compound  symmetry  case  experimental value  theory  result
PdPb2  I4/mcm, no. 140  Pt_Pd, 1/8 substitution  -  DFT (PBE)  a-axis lattice constant 7.028 angstrom; length of lattice vector c 5.931 angstrom; ⟨d_NN⟩ (dopant site, 10-fold coordination) 3.004 angstrom; relative change in volume per atom 0.088 %
InGaAsSb  R3m, no. 160  -  -  DFT (PBE)  a-axis lattice constant 4.384 angstrom; length of lattice vector c 21.46 angstrom; ρ 5.315 g/cm³; average nearest-neighbor distance 2.589 angstrom; minimum distance between any two atoms 2.492 angstrom
InGaSb2  Cm  -  -  DFT (PBEsol)  a-axis lattice constant 6.323 angstrom; lattice parameter b 5.722 angstrom; length of lattice vector c 6.258 angstrom; ρ 7.161 g/cm³; average nearest-neighbor distance 2.845 angstrom; lattice angle β of the conventional cell 118.7 °
TaNbS4  -  two-dimensional (2D) nanosheet  -  DFT (PBEsol)  a-axis lattice constant 3.299 angstrom; average nearest-neighbor distance 2.454 angstrom; thickness between the outermost atoms 3.148 angstrom; mean interatomic distance between tantalum and its 6 nearest neighbouring atoms 2.457 angstrom; mean interatomic distance between niobium and its 6 nearest neighbouring atoms 2.465 angstrom
Ru4GeSi3  R3, no. 146  In_Ge, 1/4 substitution  -  DFT (r2SCAN)  a-axis lattice constant 6.695 angstrom; length of lattice vector c 8.393 angstrom; ⟨d_NN⟩ (dopant site, 13-fold coordination) 2.797 angstrom; relative change in volume per atom 1.518 %
AgCuGeSe3  Cm, no. 8  -  -  DFT (PBE)  a-axis lattice constant 13.48 angstrom; lattice parameter b 4.109 angstrom; length of lattice vector c 5.857 angstrom; ρ 5.457 g/cm³; average nearest-neighbor distance 2.448 angstrom; lattice angle β of the conventional cell 115.6 °
Ba4GeBr4  P-43m, no. 215  -  -  DFT (PBEsol)  a-axis lattice constant 7.430 angstrom
chalcopyrite CdGeP2  I-42d  -  a = 5.741, c = 10.775 Å  DFT (r2SCAN)  a-axis lattice constant 5.761 angstrom; length of lattice vector c 10.83 angstrom
Ti4NbAl2C3  R3m, no. 160  B_C (site 1 of 3), 1/12 substitution  -  DFT (PBEsol)  a-axis lattice constant 3.070 angstrom; length of lattice vector c 48.28 angstrom; ⟨d_NN⟩ (dopant site, 6-fold coordination) 2.181 angstrom; relative change in volume per atom 0.616 %
MgZn2O3  Cm, no. 8  -  -  DFT (PBE)  a-axis lattice constant 11.92 angstrom; lattice parameter b 3.294 angstrom; length of lattice vector c 7.740 angstrom
Mn3CuAs2  P4mm, no. 99  P_As (next to 4 Cu and 5 Mn), 25% P doping  -  DFT (PBEsol)  a-axis lattice constant 3.630 angstrom; length of lattice vector c 5.893 angstrom; ⟨d_NN⟩ (dopant site, 9-fold coordination) 2.448 angstrom; relative change in volume per atom -2.511 %
In4AlP5  Cm, no. 8  -  -  DFT (PBEsol)  a-axis lattice constant 13.58 angstrom; lattice parameter b 4.098 angstrom; length of lattice vector c 10.03 angstrom
InGa3Al2N6  P3m1, no. 156  C_N (site 3 of 6), 1/18 substitution  -  DFT (PBE)  a-axis lattice constant 3.237 angstrom; length of lattice vector c 16.00 angstrom; ⟨d_NN⟩ (dopant site, 4-fold coordination) 2.074 angstrom; relative change in volume per atom 0.382 %
Mo3CP2  R32, no. 155  Ta_Mo, 16.7% Ta doping  -  DFT (PBEsol)  a-axis lattice constant 5.442 angstrom; length of lattice vector c 9.175 angstrom; ⟨d_NN⟩ (dopant site, 6-fold coordination) 2.403 angstrom; relative change in volume per atom 1.643 %
Al4GeSiS10  Pmn2_1, no. 31  -  -  DFT (PBE)  a-axis lattice constant 7.179 angstrom; lattice parameter b 9.967 angstrom; length of lattice vector c 9.796 angstrom
TiPtSi2  Pm  Au substituting for Pt (site 2 of 4), 1 in 8  -  DFT (PBEsol)  a-axis lattice constant 5.593 angstrom; lattice parameter b 3.396 angstrom; length of lattice vector c 12.86 angstrom; ⟨d_NN⟩ (dopant site, 10-fold coordination) 2.727 angstrom; relative change in volume per atom 0.665 %
InGa3Se4  P3m1  Sn substituting for In, 1 in 4  -  r2SCAN+D3(BJ)  a-axis lattice constant 3.832 angstrom; ⟨d_NN⟩ (dopant site, 4-fold coordination) 2.677 angstrom
CuZn  R-3m  Ga substituting for Zn, 1 in 16  -  DFT (PBEsol)  a-axis lattice constant 2.621 angstrom; length of lattice vector c 12.51 angstrom; ⟨d_NN⟩ (dopant site, 12-fold coordination) 2.608 angstrom; relative change in volume per atom 0.360 %
MgZn3O4  Amm2, no. 38  -  -  DFT (PBEsol)  a-axis lattice constant 3.261 angstrom; lattice parameter b 7.785 angstrom; length of lattice vector c 7.789 angstrom; ρ 4.777 g/cm³; average nearest-neighbor distance 1.943 angstrom; minimum distance between any two atoms 1.938 angstrom
sodium tetrathioarsenate  I-43m, no. 217  Sn_As, 1/4 substitution  -  DFT (PBEsol)  a-axis lattice constant 7.010 angstrom; ⟨d_NN⟩ (dopant site, 4-fold coordination) 2.396 angstrom; relative change in volume per atom 0.683 %
dicobalt boride  I4/mcm, no. 140  -  a = 5.01, c = 4.21 Å (CuAl2 type (C16)), density 8.048 g/cm³ (X-ray)  DFT (PBEsol)  a-axis lattice constant 4.904 angstrom; length of lattice vector c 4.191 angstrom; ρ 8.481 g/cm³; average nearest-neighbor distance 2.102 angstrom; minimum distance between any two atoms 2.096 angstrom
NiHgAl4  R-3m, no. 166  -  -  DFT (PBEsol)  a-axis lattice constant 4.134 angstrom; length of lattice vector c 21.03 angstrom; ρ 5.878 g/cm³; average nearest-neighbor distance 2.433 angstrom; minimum distance between any two atoms 2.327 angstrom
NbW3Se8  Pm, no. 6  -  -  r2SCAN+D3(BJ)  a-axis lattice constant 5.999 angstrom; lattice parameter b 3.326 angstrom; length of lattice vector c 12.70 angstrom; ρ 8.394 g/cm³; average nearest-neighbor distance 2.551 angstrom; lattice angle β of the conventional cell 94.85 °
W3MoS3Se5  P3m1, no. 156  Bi_Se (site 4 of 5), 1/15 substitution  -  PBE+D3(BJ)  a-axis lattice constant 3.225 angstrom; length of lattice vector c 25.46 angstrom; ⟨d_NN⟩ (dopant site, 3-fold coordination) 2.883 angstrom; relative change in volume per atom 1.270 %